{"formula": "ErTiO3Cl", "sg": "#12", "xc": "r²SCAN", "volume [Å³ per atom]": 14.6}
{"formula": "Ba7Cr(O2)8", "sg": "Cm", "xc": "PBE0", "volume [Å³ per atom]": 16.9}
{"formula": "Sr3Bi2Te2S4", "sg": "R-3m", "xc": "r2SCAN+rVV10", "volume [Å³ per atom]": 29.5}
{"formula": "BaPt", "sg": "#225", "lab value": "BaPt (P63/mmc): volume = 30.01 Å³/atom (293 K, diffraction)", "xc": "r²SCAN", "volume [Å³ per atom]": 32.6}
{"formula": "Er2Ni12Ge7", "sg": "#174", "xc": "r²SCAN", "volume [Å³ per atom]": 13.4}
{"formula": "Fe7Ge", "sg": "I4/mmm", "xc": "r²SCAN", "volume [Å³ per atom]": 12.1}
{"formula": "MoPt2-type VPt2", "lab value": "volume = 14.39 Å³/atom (diffraction)", "xc": "r²SCAN", "volume [Å³ per atom]": 14.6}
{"formula": "TiBe4", "sg": "#139", "xc": "r²SCAN", "volume [Å³ per atom]": 9.9}
{"formula": "KNa2BN2", "sg": "#139", "xc": "r²SCAN", "volume [Å³ per atom]": 15.1}
{"formula": "Sc2OsSi", "sg": "#123", "case": "treated as non-magnetic", "xc": "r2SCAN+rVV10", "volume [Å³ per atom]": 16.8}
{"formula": "CdAl2O4", "sg": "#148", "xc": "r²SCAN", "volume [Å³ per atom]": 13.4}
{"formula": "TbPd5Al2", "sg": "#139", "xc": "r²SCAN", "volume [Å³ per atom]": 15.7}
{"formula": "CsK2Cu3As2", "sg": "#166", "xc": "r²SCAN", "volume [Å³ per atom]": 26.0}
{"formula": "Cu2ZrSe2S", "sg": "#12", "xc": "r²SCAN", "volume [Å³ per atom]": 20.5}
{"formula": "BaBi2", "sg": "#11", "xc": "r2SCAN+rVV10", "volume [Å³ per atom]": 37.4}
{"formula": "BaLaGa3O7", "sg": "#35", "xc": "HSE06", "volume [Å³ per atom]": 15.1}
{"formula": "Ca7Cu16CrS16", "sg": "C2/m", "xc": "r2SCANh", "volume [Å³ per atom]": 17.0}
{"formula": "CaSnSe2", "sg": "#166", "xc": "r²SCAN", "volume [Å³ per atom]": 27.1}
{"formula": "zinc-blende InAs", "sg": "F-43m", "lab value": "volume = 27.79 Å³/atom (diffraction)", "xc": "r2SCAN+rVV10", "volume [Å³ per atom]": 28.1}
{"formula": "Hf3AlC2 MAX phase", "sg": "#194", "xc": "r²SCAN", "volume [Å³ per atom]": 15.2}
{"formula": "U2O2Te", "sg": "#139", "xc": "r²SCAN", "volume [Å³ per atom]": 20.5}
{"formula": "La7Ga16HfO36", "sg": "#1", "xc": "r²SCAN", "volume [Å³ per atom]": 12.9}
{"formula": "As3Se2", "sg": "#166", "xc": "rev-vdW-DF2", "volume [Å³ per atom]": 22.2}
{"formula": "SrWN3", "sg": "C2/m", "xc": "r²SCAN", "volume [Å³ per atom]": 15.2}
{"formula": "LaY4Ag5", "sg": "P4/mmm", "xc": "r²SCAN", "volume [Å³ per atom]": 24.6}
{"formula": "AgInTeSe", "sg": "#24", "xc": "r²SCAN", "volume [Å³ per atom]": 30.9}
{"formula": "Ga12Si36C36PN11", "sg": "#8", "xc": "r²SCAN", "volume [Å³ per atom]": 10.7}
{"formula": "Lu2MgS4", "sg": "Pnma", "lab value": "Lu2MgS4 (Fd-3m): volume = 23.44 Å³/atom (diffraction)", "xc": "r²SCAN", "volume [Å³ per atom]": 21.9}
{"formula": "Ta11Ir4", "sg": "#136", "xc": "r²SCAN", "volume [Å³ per atom]": 17.0}
{"formula": "CuHf4N3", "sg": "#166", "xc": "r²SCAN", "volume [Å³ per atom]": 13.1}
{"formula": "Cu2ZnSiSeS3", "sg": "Cm", "xc": "r2SCAN+rVV10", "volume [Å³ per atom]": 18.4}
{"formula": "La2Ni3IrSn4", "sg": "#99", "xc": "r²SCAN", "volume [Å³ per atom]": 20.8}